DFT results

With EV93, we obtain for Tl₂MgF₄ [I4/mmm] a directionally averaged hole effective mass (harmonic mean) of 1.012 m_0. With r2SCAN, we obtain for MgSc₂SeS₂Te [P1] (remark: doubtful: two programs disagree under PBEsol) a directionally averaged hole effective mass (harmonic mean) of 2.391 m_0. With r2SCAN+D3(BJ)-ATM, we obtain for ScBi₃Se₄Cl₄ [Cm] a directionally averaged hole effective mass (harmonic mean) of 1.716 m_0 and a BiSeCl–ScSeCl mixing energy (P63mc endmembers as reference) of -6.808 meV per atom. Calculations on MoTeSe [Cm] with TASK yield a directionally averaged hole effective mass (harmonic mean) of 1.125 m_0. With r2SCAN, we obtain for Na₂HgSnSSe₃ [Cm] (remark: doubtful) a directionally averaged hole effective mass (harmonic mean) of 1.481 m_0. With PBEsol+D3(BJ), we obtain for ordered LiZn₀.₅Cd₀.₅InSe₃ [P1] a directionally averaged hole effective mass (harmonic mean) of 0.392 m_0. Calculations on PbLaLiSeTe₂ [Cmcm] with PBEsol yield a directionally averaged hole effective mass (harmonic mean) of 0.652 m_0. Calculations on Sc₂InYN₄ [R3m] with r2SCAN (remark: doubtful) yield a directionally averaged hole effective mass (harmonic mean) of 0.425 m_0. With r2SCAN, we obtain for AgZnSH [R3̄m] a directionally averaged hole effective mass (harmonic mean) of 0.554 m_0. With r2SCAN+rVV10, we obtain for SrAl2O4 [Ama2] (remark: doubtful) a directionally averaged hole effective mass (harmonic mean) of 1.934 m_0. With HISS+SOC, we obtain for ordered CdSiP₀.₅SbAs₀.₅ [C2] a directionally averaged hole effective mass (harmonic mean) of 0.182 m_0, a max. Γ phonon freq. (computed cell) of 456.6 cm⁻¹ and a Cd₂Si₂PAs₃–Cd₂Si₂PSb₃ mixing energy (C2 endmembers as reference) of 25.50 meV per atom. With AM05, we obtain for Sr₃TiSn₂O₉ [P3̄m1] a directionally averaged hole effective mass (harmonic mean) of 1.055 m_0. Calculations on Na3Li2I5 [Imm2] with LDA (remark: doubtful) yield a directionally averaged hole effective mass (harmonic mean) of 0.985 m_0. Calculations on MgSiO3 [C2/m] with PBEsol yield a directionally averaged hole effective mass (harmonic mean) of 2.542 m_0, a shear modulus (VRH average) of 84.70 GPa, a Young's modulus (Voigt–Reuss–Hill average) of 210.6 GPa, a VRH Poisson's ratio of 0.243 and a polycrystalline longitudinal sound velocity of 8.662 km/s. In the lab, MgSiO3 (Pbca) shows a Poisson's ratio of 0.215 (295 K, Voigt-Reuss-Hill average of measured elastic constants). In the lab, MgSiO3 (bridgmanite, Pnma) shows a longitudinal speed of sound of 10.94 km/s. In the lab, MgSiO3 (perovskite) shows a shear modulus of 177 GPa (single crystal, aggregate average, Brillouin spectroscopy). In the lab, MgSiO3 (phase not stated) shows a Young's modulus of 90 GPa (ceramic). Calculations on Cs₂KNaOAt₂ [Immm] with LDA (remark: doubtful) yield a directionally averaged hole effective mass (harmonic mean) of 2.118 m_0. With mBJ, we obtain for ordered MgSn₀.₅Ge₀.₅As₁.₅P₀.₅ [P1] a directionally averaged hole effective mass (harmonic mean) of 0.311 m_0. With HSE06+D3(BJ), we obtain for Ca₂GeI₆ [R3̄m] (remark: doubtful) a directionally averaged hole effective mass (harmonic mean) of 2.130 m_0. Calculations on KOsF₆ [R3̄m] with r2SCAN (remark: doubtful) yield a directionally averaged hole effective mass (harmonic mean) of 5.776 m_0. Calculations on Ba₂Ag₂SeTeCl₂ [P4mm] with MN12-L yield a directionally averaged hole effective mass (harmonic mean) of 0.630 m_0. Calculations on BeMg₂ZnS₄ [P4̄2m] with LDA yield a directionally averaged hole effective mass (harmonic mean) of 0.604 m_0, a shear modulus (VRH average) of 28.95 GPa, a Young's modulus (Voigt–Reuss–Hill average) of 77.01 GPa, a max. Γ phonon freq. (computed cell) of 504.9 cm⁻¹, a BeZn₃S₄–BeMg₃S₄ mixing energy (P4̄3m endmembers as reference) of 9.151 meV per atom and a VRH Poisson's ratio of 0.330. Calculations on ordered Rb₀.₅K₀.₅ClF [Cmcm] with r2SCAN (remark: doubtful) yield a directionally averaged hole effective mass (harmonic mean) of 3.305 m_0. Calculations on Cd₃Zn₄Se₇ [R3] with PBEsol yield a directionally averaged hole effective mass (harmonic mean) of 0.183 m_0, a shear modulus (VRH average) of 21.95 GPa, a Young's modulus (Voigt–Reuss–Hill average) of 58.57 GPa, a C11 of 93.60 GPa and a C12 of 43.80 GPa. With TASK, we obtain for SnSi₅C₆ [P3m1] a directionally averaged hole effective mass (harmonic mean) of 0.585 m_0. With r2SCAN, we obtain for CaSnP₂O₈ [C2/m] (remark: doubtful) a directionally averaged hole effective mass (harmonic mean) of 2.037 m_0.